DFT results

1. AgNa3S2 (space group Ibam): r²SCAN volume 23.0 Å³ per atom [observed: volume 23.06 Å³/atom (diffraction)]
2. Ca5(AsO4)3(OH) (space group P63): r²SCAN net moment 0.00 μB per atom
3. Ca2O3Sr (space group Immm): r²SCAN calculated band gap 4.00 eV
4. CPbSc3 (space group Pm-3m): r2SCAN+rVV10 volume 18.6 Å³ per atom
5. Ni5RuSc6 (space group Cmmm): r²SCAN energy of formation -0.50 eV per atom
6. Cr8F48HfMo7 (space group R-3): r2SCAN+U (remark: the magnetic order is undecided) net moment 0.06 μB per atom
7. BaZr(BO3)2 (barium zirconium borate) (space group R-3c): HSE calculated least direct gap 6.04 eV, calculated band gap with spin-orbit coupling 6.04 eV
8. PbY4Ti3O14 (space group R-3m), (10-17) surface: r²SCAN surface energy 1.16 J/m²
9. Au2Y (space group I4/mmm), (001) face, slab: large: r²SCAN adsorption energy of O by r2SCAN -1.09 eV
10. thortveitite (Sc2Si2O7) (space group C2/m), (110) surface: band alignment (HSE06, as a correction to r2SCAN+rVV10) limiting barrier from InP by HSE06 1.88 eV, barrier for holes from InP by HSE06 at the most stable face 3.12 eV, barrier for electrons from InP by HSE06 at the most stable face 1.88 eV
11. CoLiN (space group Pnma), (100) face: r²SCAN adsorption energy of whole H2 in r2SCAN -0.10 eV
12. Pb2MoO5 (dilead molybdate) (space group C2/m), (110) face: the study of adsorption in HSE06+D4 (starting from r2SCAN's structures) adsorption energy of OH by HSE06+D4 1.99 eV
13. Ti3W (space group P21/m), (001) face: r²SCAN (remark: on (001), with the saddle 0.62 eV below the gas) barrier to splitting gaseous H2O in r2SCAN 0.00 eV
14. DyPdIn5 (space group P4/mmm), (112) surface: r²SCAN (remark: on (112), with the saddle 0.30 eV below the gas) barrier to splitting gaseous H2S in r2SCAN 0.00 eV
15. Na7Sr8Mn8FeH48 (space group P1): r²SCAN bulk modulus 36 GPa
16. GaGe2La2 (space group Immm): r2SCAN+rVV10 density 6.72 g/cm³, energy above competing phases 111 meV/atom, cohesive energy 4.72 eV/atom, states at Fermi level 0.57 per eV per atom
17. chalcopyrite zinc germanium phosphide: r²SCAN density 4.17 g/cm³, energy above competing phases -42 meV/atom, cohesive energy 3.32 eV/atom [observed: density 4.17 g/cm³ (chalcopyrite)]
18. cubic silver oxide (space group Pn-3m): r2SCAN+rVV10 calculated least direct gap 0.24 eV [observed: band gap 1.2 eV]
19. AsGa7Se20 (space group Cm), (20-1) face: r2SCAN+rVV10 surface energy 0.17 J/m²
20. antiperovskite InMn3N, (100) face: r²SCAN (remark: on the Mn2N side of (100), nearest to Mn) energy of H2's fragments side by side in r2SCAN -0.29 eV
21. pyrochlore yttrium pyrogermanate (space group Fd-3m): r²SCAN volume 11.1 Å³ per atom [observed: Y2Ge2O7 (P41212): volume 13.02 Å³/atom (diffraction)]
22. GeNi16O48Sn15 (space group R3): HSE volume 11.0 Å³ per atom
23. Ag2AlGaTe4 (space group I-4), (102) face: r²SCAN surface energy 0.34 J/m²
24. SrHfO3 (strontium hafnate) (space group R-3): an estimate of Ce³⁺'s light (PBEsol ΔSCF and a learned potential's force constants, scaled to measurement) estimated energy of Ce³⁺'s 5d-4f emission 3.36 eV
25. Ba3Ga3O14SbSi2 (space group P321): HSE energy of formation -2.55 eV per atom
26. Ge2P2S6 (space group R-3): r2SCAN+rVV10 density 2.99 g/cm³, energy above competing phases 61 meV/atom, cohesive energy 3.62 eV/atom
27. Ba3Lu2O6 (space group I4/mmm): a search for hops corrected in HSE06 (with a learned potential, which alone relaxed some or all structures) (remark: here with no correction for the supercell's size) migration barrier for O by vacancies in all three directions, by HSE06 2.58 eV
28. GdLaO2 (space group R-3m), (10-17) face: r²SCAN surface energy 1.06 J/m²
29. CrHg7In32Se24 (space group P1): r2SCAN+rVV10 volume 28.1 Å³ per atom
30. Ba4CN4 (space group Pnma), lithium interstitial: r²SCAN volume that one added Li atom takes up 37.5 Å³, change of the cell's net moment with one Li atom added 0.00 μB
31. AlInO2 (space group R-3m), helium interstitial: r²SCAN binding energy of one added He atom -2.53 eV, volume that one added He atom takes up 6.1 Å³, change of the cell's net moment with one He atom added 0.00 μB
32. Ag2HgGeS4 (space group Pc): the study of doping limits (r2SCAN+rVV10, against HSE06's band edges) n-type doping limit below the conduction-band bottom 0.328 eV, p-type doping limit above the valence-band top 0.44 eV